Calculations on RbCdIrI4Cl2 [C2] with r2SCAN meta-GGA yield a highest zone-centre vibration of the computed cell of 304.1 cm⁻¹.

With HSE06 hybrid DFT, we obtain for Be2Zn3Se3Te2 [R3m] a density of 5.124 g/cm³, a mean distance to the nearest neighbour of 2.396 Å, a lattice constant a of 4.011 Å, a lattice constant c of 49.27 Å and a mean distance from the Be site to its 4 nearest neighbours of 2.399 Å.

With N12, we obtain for IrNi [P4/mmm, #123] (constrained to the IrRh lattice) a density of states within about 0.2 eV of the Fermi level of 1.575 states/eV per atom, a mean Fermi velocity of 3.038 10⁵ m/s, a largest spin moment on one atom of 0.000 μB, a Drude plasma energy (mean over directions) of 6.398 eV, a Drude plasma energy (in the basal plane) of 6.778 eV and a Drude plasma energy (along c) of 5.560 eV.

Calculations on PdNiF<sub>6</sub> [R-3, #148] with PBE0 yield a net moment of 0.2 μB per atom. Experimentally, it has a saturation moment per atom of 0.177 μB (LiSbF6 type, 4.2 K, magnetization vs 1/H).

Calculations on AgBaScSe2Te [Cmc21, orthorhombic] with DFT (PBEsol) yield a longitudinal speed of sound in a polycrystal of 3.668 km/s, a transverse speed of sound in a polycrystal of 2.058 km/s and an elastic Debye temperature of 230.3 K.

With HSE06+BSE, we obtain for MgHfO<sub>3</sub> [Cmcm, #63] a binding energy of the lowest direct exciton of 0.738 eV and a refractive index at 589 nm with excitons of 2.039.

Calculations on Ir<sub>2</sub>CoAl<sub>3</sub> [P-3m1, #164] with r2SCAN meta-GGA yield a resistivity times mean free path, ρλ (along c) of 21.41 10⁻¹⁶ Ω m².

Calculations on w-BN [P63mc] (+1.12% shear strain between [1-100] and [11-20]) with non-SCC DFTB (tight binding) (remark: without LO-TO splitting) yield a top optical phonon of 963 cm⁻¹. In experiments on unstrained BN (hexagonal, P63/mmc), the highest zone-centre phonon is 1370 cm⁻¹ (Lorentz oscillator parameters from literature infrared data).

With DFT-LDA, we obtain for Zr<sub>2</sub>SnSe<sub>3</sub>Te<sub>3</sub> [P3m1, #156] a volume of 27 Å³ per atom.

With DFT (PBEsol), we obtain for Al<sub>2</sub>B<sub>3</sub>N<sub>5</sub> [I-4m2, #119] (remark: without LO-TO splitting) a top optical phonon of 1119 cm⁻¹.

Calculations on RbLiCdSeS [C222<sub>1</sub>, #20] with optB88-vdW (remark: doubtful: it includes the strain energy of another functional's geometry) yield an energy of formation of -1.2 eV per atom.

Calculations on Cd4ZnSTe4 [R3m] (-0.5% biaxial strain in the (11-20) plane) with DFT (PBEsol) (remark: without LO-TO splitting) yield a top optical phonon of 270 cm⁻¹.